Computed values

Crystal; Symmetry; Case; Theory; Result; experimental value
BaNCSCl; P2₁/m, monoclinic; -; DFT (PBEsol); "cell parameter a 5.819 Å; length of lattice vector b 4.586 Å; lattice parameter c 8.585 Å; mass per unit volume 3.389 g/cm³; mean NN distance 1.992 Å; β (conventional cell) 99.01 degrees"; a = 5.886, b = 4.658, c = 8.644 Å (single crystal, single-crystal X-ray diffraction, on the paper's own axes)
Si₃Ge₂Sn; P3m1, trigonal; point defect Sb_{Sn}, 1 of 4 replaced; DFT (PBEsol); "cell parameter a 4.020 Å; lattice parameter c 9.873 Å; doped-site bond distance d_avg, averaged over the 4 nearest neighbours 2.609 Å; change in average atomic volume -0.057 %"; -
Ga3Al2Sb5; Cm; -; DFT (PBE); "cell parameter a 14.59 Å; length of lattice vector b 4.406 Å; lattice parameter c 10.77 Å"; -
Sb2STe2; -; sheet; DFT (PBEsol); "cell parameter a 4.115 Å; thickness d from the bottommost to the topmost atom 7.093 Å"; -
tungsten sulfide (WS₂); P6₃/mmc, hexagonal; point defect P_{S}, 1 of 16 replaced; PBE+D3(BJ); "cell parameter a 3.165 Å; lattice parameter c 11.95 Å; doped-site bond distance d_avg, averaged over the 3 nearest neighbours 2.417 Å; change in average atomic volume -0.818 %"; -
Ga₆PAs₃Sb₂; P3m1, trigonal; -; DFT (PBE); "cell parameter a 4.137 Å; lattice parameter c 20.47 Å"; -
Ge₅C; Imm2, orthorhombic; -; DFT (PBE); "cell parameter a 3.786 Å; length of lattice vector b 11.41 Å; lattice parameter c 5.404 Å; mass per unit volume 5.336 g/cm³; mean NN distance 2.186 Å; minimum nearest-neighbour distance 2.018 Å"; -
Cd4SSeTe2; R3m; -; r2SCAN meta-GGA; "cell parameter a 4.444 Å; lattice parameter c 43.56 Å"; -
sodium tungsten oxide (Na₂WO₄); Fd3̄m, cubic; vanadium atom occupying a W lattice site, 1 of 4 replaced; DFT (PBE); "cell parameter a 9.215 Å; doped-site bond distance d_avg, averaged over the 4 nearest neighbours 1.732 Å; change in average atomic volume -1.109 %"; -
MgZnO2; P3m1; In substituting for Mg, under -1% of biaxial strain in the (0001) plane, 1 in 9; DFT (PBE); "cell parameter a 3.267 Å; lattice parameter c 5.350 Å; doped-site bond distance d_avg, averaged over the 4 nearest neighbours 2.115 Å; change in average atomic volume 1.724 %"; -
WSTe; P6̄m2, hexagonal; point defect Bi_{Te}, 1 of 8 replaced; PBE+D3(BJ); "cell parameter a 3.287 Å; lattice parameter c 13.10 Å; doped-site bond distance d_avg, averaged over the 3 nearest neighbours 2.872 Å; change in average atomic volume -0.086 %"; -
magnesium tin oxide (MgSn₅O₆); -; 2D slab; DFT (PBEsol); "cell parameter a 5.399 Å; length of lattice vector b 16.17 Å; mean NN distance 2.120 Å; thickness d from the bottommost to the topmost atom 2.374 Å; average distance d_avg from Sn to the 4 nearest atoms 2.228 Å"; -
hafnium titanium tin sulfide (Hf₂TiSnS₈); Cm, monoclinic; -; PBE+D3(BJ); "cell parameter a 13.09 Å; length of lattice vector b 3.562 Å; lattice parameter c 12.42 Å; mass per unit volume 5.113 g/cm³; mean NN distance 2.490 Å; β (conventional cell) 119.0 degrees"; -
palladium nickel germanide (PdNiGe); Pmn2₁, orthorhombic; -; DFT (PBEsol); "cell parameter a 3.918 Å; length of lattice vector b 5.414 Å; lattice parameter c 7.439 Å; mass per unit volume 10.01 g/cm³; mean NN distance 2.419 Å; minimum nearest-neighbour distance 2.385 Å"; PdNiGe (PbFCl type, P4/nmm): density 9.74 g/cm³ (X-ray density, X-ray diffraction)
ZrSiSe; P4/nmm, tetragonal; -; DFT (PBEsol); "cell parameter a 3.606 Å; lattice parameter c 8.300 Å; mass per unit volume 6.103 g/cm³; mean NN distance 2.676 Å; minimum nearest-neighbour distance 2.550 Å"; a = 3.623 Å (tetragonal), density 5.98 g/cm³ (tetragonal, X-ray density)
indium antimonide (InSb); Cmc2₁, orthorhombic; point defect Ti_{In}, doped with 12.5% titanium and biaxially strained by +3.6% in the (112̄0) plane; DFT (PBE); "cell parameter a 4.532 Å; length of lattice vector b 8.365 Å; lattice parameter c 7.946 Å; doped-site bond distance d_avg, averaged over the 4 nearest neighbours 2.789 Å; change in average atomic volume -1.335 %"; -
intermetallic BaLaBi; Imm2, orthorhombic; -; DFT (PBE); "cell parameter a 4.933 Å; length of lattice vector b 5.168 Å; lattice parameter c 18.57 Å; mass per unit volume 6.808 g/cm³; mean NN distance 3.490 Å; minimum nearest-neighbour distance 3.451 Å"; -
niobium germanide (NbGe₃); Pm3̄n, cubic; -; r2SCAN meta-GGA; cell parameter a 5.137 Å; -
InAlPAs; Pmm2, orthorhombic; point defect S_{P}, -1.5% equibiaxial strain parallel to (001), a {001} plane of the underlying tetragonal lattice, S doping level 25%; DFT (PBE); "cell parameter a 4.044 Å; length of lattice vector b 4.072 Å; lattice parameter c 5.994 Å; doped-site bond distance d_avg, averaged over the 4 nearest neighbours 2.555 Å; change in average atomic volume 1.063 %"; -
GeSi2; P3m1; Ga substituting for Ge (site 3 of 4), 25% Ga; DFT (PBEsol); "cell parameter a 3.875 Å; lattice parameter c 19.42 Å; doped-site bond distance d_avg, averaged over the 4 nearest neighbours 2.477 Å; change in average atomic volume 0.234 %"; -
ordered Hf₀.₂₅Ti₀.₇₅Si₂; C222, orthorhombic; vanadium atom occupying a Ti lattice site (site 2 of 2), 1 of 6 replaced; DFT-LDA; "cell parameter a 8.189 Å; length of lattice vector b 8.508 Å; lattice parameter c 4.768 Å; doped-site bond distance d_avg, averaged over the 10 nearest neighbours 2.634 Å; change in average atomic volume -1.261 %"; -
α-SnO; P4/nmm, tetragonal; -; rVV10; "cell parameter a 3.890 Å; lattice parameter c 4.950 Å; mass per unit volume 5.972 g/cm³; mean NN distance 2.267 Å; average distance d_avg from Sn to the 4 nearest atoms 2.267 Å"; a = 3.802, c = 4.836 Å (litharge type (B10), 299 K), density 6.446 g/cm³ (tetragonal, 273 K)
WMoGeSi3; Pm; -; DFT (PBEsol); "cell parameter a 6.456 Å; length of lattice vector b 3.225 Å; lattice parameter c 7.918 Å; mass per unit volume 8.795 g/cm³; mean NN distance 2.595 Å; β (conventional cell) 90.00 degrees"; -
indium gallium aluminum nitride (InGaAl₄N₆); Cm, monoclinic; -; DFT (PBEsol); "cell parameter a 11.74 Å; length of lattice vector b 3.183 Å; lattice parameter c 7.567 Å; mass per unit volume 4.575 g/cm³; mean NN distance 1.910 Å; β (conventional cell) 104.9 degrees"; -
ordered Sn₀.₅Si₀.₅O₂; P2₁, monoclinic; point defect F_{O} (site 1 of 4), dopant: F, 12.5%; DFT (PBEsol); "cell parameter a 5.499 Å; length of lattice vector b 4.225 Å; lattice parameter c 8.455 Å; doped-site bond distance d_avg, averaged over the 2 nearest neighbours 1.781 Å; change in average atomic volume 11.32 %"; -
yttrium scandium aluminum nitride (YSc₂AlN₄); Cm, monoclinic; -; r2SCAN meta-GGA; "cell parameter a 10.52 Å; length of lattice vector b 3.163 Å; lattice parameter c 5.651 Å"; -
Mg₂SnSiN₄; I4̄, tetragonal; point defect In_{Mg} (site 1 of 2), doped with 25% indium and biaxially strained by +3% in the (001) plane; DFT (PBEsol); "cell parameter a 4.852 Å; lattice parameter c 8.753 Å; doped-site bond distance d_avg, averaged over the 4 nearest neighbours 2.257 Å; change in average atomic volume 4.179 %"; -
wakefieldite (YVO₄); -; -; r2SCAN meta-GGA; "cell parameter a 7.131 Å; lattice parameter c 6.296 Å"; a = 7.118, c = 6.289 Å (zircon, 293 K, diffraction)
CSi₅; C2/m, monoclinic; -; DFT (PBE); "cell parameter a 6.204 Å; length of lattice vector b 10.93 Å; lattice parameter c 6.149 Å; β (conventional cell) 108.3 degrees"; -
Ba₃NAs; Pm3̄m, cubic; -; r2SCAN meta-GGA; "cell parameter a 5.412 Å; mass per unit volume 5.247 g/cm³; mean NN distance 2.930 Å; average distance d_avg from As to the 12 nearest atoms 3.827 Å"; -
HfGe2SiO8; Pmmm; -; DFT (PBEsol); "cell parameter a 2.914 Å; length of lattice vector b 6.381 Å; lattice parameter c 6.389 Å; mass per unit volume 6.707 g/cm³; mean NN distance 1.875 Å; average distance d_avg from Ge to the 6 nearest atoms 1.916 Å"; -
ordered AlSe₀.₆₂₅S₀.₃₇₅; Pm, monoclinic; -; PBE+D3(BJ); "cell parameter a 6.339 Å; length of lattice vector b 3.662 Å; lattice parameter c 16.18 Å"; -